{"formula": "SrPtBi2", "sg": "No. 65", "xc": "HISS", "bulk modulus [GPa]": 54}
{"formula": "TaGaF6", "sg": "No. 225", "xc": "PBEsol", "elastic constant C44 [GPa]": 0.68, "Poisson's ratio (Hill average)": 0.407}
{"formula": "Cd5SeTe4", "sg": "No. 160", "case": "at the lattice parameters of Hg5SeTe4", "measured": "unstrained Cd5SeTe4 (alloy, F-43m): band gap 1.43 eV (photoluminescence)", "xc": "HISS", "calculated band gap [eV]": 1.57}
{"formula": "HfFeS2", "sg": "P-31m", "xc": "rSCAN", "remark": "not the ground state", "calculated band gap [eV]": 0.00}
{"formula": "LaNi2P2", "sg": "No. 139", "measured": "a = 4.007, c = 9.632 Å (295 K, X-ray diffraction)", "xc": "r2SCAN", "density [g/cm³]": 6.838, "mean distance to the nearest neighbour [Å]": 2.452, "lattice constant a [Å]": 3.990, "lattice constant c [Å]": 9.707, "mean distance from the La site to its 16 nearest neighbours [Å]": 3.126}
{"formula": "In2Bi2Se5", "sg": "No. 164", "xc": "HSE06+D3(BJ)", "formation energy [eV per atom]": -0.46}
{"formula": "ScHf4Cu", "sg": "No. 123", "xc": "PBEsol", "resistivity times mean free path, ρλ (in the basal plane) [10⁻¹⁶ Ω m²]": 12.19, "resistivity times mean free path, ρλ (along c) [10⁻¹⁶ Ω m²]": 21.34, "Poisson's ratio (Hill average)": 0.303, "longitudinal speed of sound in a polycrystal [km/s]": 3.697, "transverse speed of sound in a polycrystal [km/s]": 1.965, "elastic Debye temperature [K]": 240.5}
{"formula": "Mo3ZrSe8", "sg": "P-3m1", "case": "on the lattice of Hf3ZrSe8", "xc": "LDA", "net magnetic moment [μB per atom]": 0.00}
{"formula": "Na2SrGeBr6", "sg": "No. 146", "case": "at the lattice parameters of Na2SrSnBr6", "xc": "HSE06", "lowest optical phonon at the zone centre (negative if imaginary) [cm⁻¹]": 43.46}
{"formula": "Sr2AlVO6", "sg": "No. 225", "xc": "r2SCAN", "remark": "doubtful", "hole mass (harmonic mean over directions) [m_e]": 1.087}
{"formula": "YScPd2Ga2", "sg": "No. 164", "xc": "PBEsol", "lowest optical phonon at the zone centre (negative if imaginary) [cm⁻¹]": 91.42}
{"formula": "Sn2Ge9Pb", "sg": "No. 156", "xc": "HSE06", "volume [Å³ per atom]": 26.3}
{"formula": "brownmillerite Sr2In2O5", "case": "(100) in-plane biaxial strain of +1.2%", "xc": "DD-PBE0", "calculated band gap [eV]": 3.11}
{"formula": "SrPdBr6", "sg": "No. 148", "xc": "PBEsol", "calculated band gap [eV]": 0.83}
{"formula": "RhB", "sg": "No. 187", "xc": "PBEsol", "volume [Å³ per atom]": 10.2}
{"formula": "Sc3NiGa3Ge2", "sg": "No. 189", "xc": "LDA", "density of states within about 0.2 eV of the Fermi level [states/eV per atom]": 0.523}
{"formula": "In6GaP4As3", "sg": "No. 160", "xc": "r2SCAN", "hole mass (harmonic mean over directions) [m_e]": 0.111}
{"formula": "BaRhAsO6", "sg": "P312", "case": "on the lattice of BaRhSbO6", "xc": "LDA+SOC", "net magnetic moment [μB per atom]": 0.09}
{"formula": "Ta3Rh5", "sg": "No. 65", "xc": "BEEF-vdW", "formation energy [eV per atom]": -0.51}
{"formula": "SrMgSi4", "sg": "No. 191", "xc": "PBEsol+D3", "density of states within about 0.2 eV of the Fermi level [states/eV per atom]": 0.467}
{"formula": "Li2YO6I", "sg": "No. 148", "case": "pressure: 8 GPa", "xc": "mBEEF", "calculated band gap [eV]": 3.95}
{"formula": "Ga3BN2P2", "sg": "No. 115", "xc": "rev-vdW-DF2", "remark": "doubtful: the gap is so narrow that the bands may be crossed or inverted", "calculated smallest direct gap [eV]": 0.133}
{"formula": "Hg2Zn4S3Se3", "sg": "No. 156", "case": "+1% uniaxial strain parallel to [0001]", "xc": "HSE06", "calculated band gap [eV]": 1.46}
{"formula": "NiAgZn5", "sg": "No. 123", "xc": "MACE-MPA-0 (machine-learned potential)", "shear modulus (Hill average) [GPa]": 17.34, "Young's modulus (Hill average) [GPa]": 48.61, "elastic constant C11 [GPa]": 124.3, "elastic constant C12 [GPa]": 40.25, "elastic constant C13 [GPa]": 80.30, "elastic constant C33 [GPa]": 95.87}
{"formula": "Ba3CaFeRuO9", "sg": "No. 156", "xc": "AM05", "density of states within about 0.4 eV of the Fermi level [states/eV per atom]": 0.396, "spin polarisation near the Fermi level [%]": 12.19, "largest spin moment on one atom [μB]": 2.105}
{"formula": "InZrCu4", "sg": "F-43m", "xc": "r2SCAN", "volume [Å³ per atom]": 14.5}
{"formula": "V4Mo3", "sg": "No. 166", "xc": "r2SCAN+D3(BJ)+SOC", "volume [Å³ per atom]": 13.9}
{"formula": "Rb3Cr3SeS5", "sg": "No. 8", "xc": "HSE06", "mean distance from Se to its 3 nearest neighbours [Å]": 2.564, "mean distance from S to its 3 nearest neighbours [Å]": 2.464}
{"formula": "YScAl2O6", "sg": "No. 148", "xc": "HSE06", "calculated band gap [eV]": 6.72}
{"formula": "Nb4V2C3", "sg": "No. 157", "xc": "SevenNet-l3i5 (machine-learned potential)", "volume [Å³ per atom]": 13.3}
{"formula": "ZrMo2O8", "sg": "No. 12", "case": "shear strain of +3.38% between the [100] and [010] directions", "xc": "r2SCAN+rVV10", "calculated smallest direct gap [eV]": 3.457}
{"formula": "InGaSeS", "sg": "Pm", "xc": "HISS", "mean electron effective mass [electron masses]": 0.39}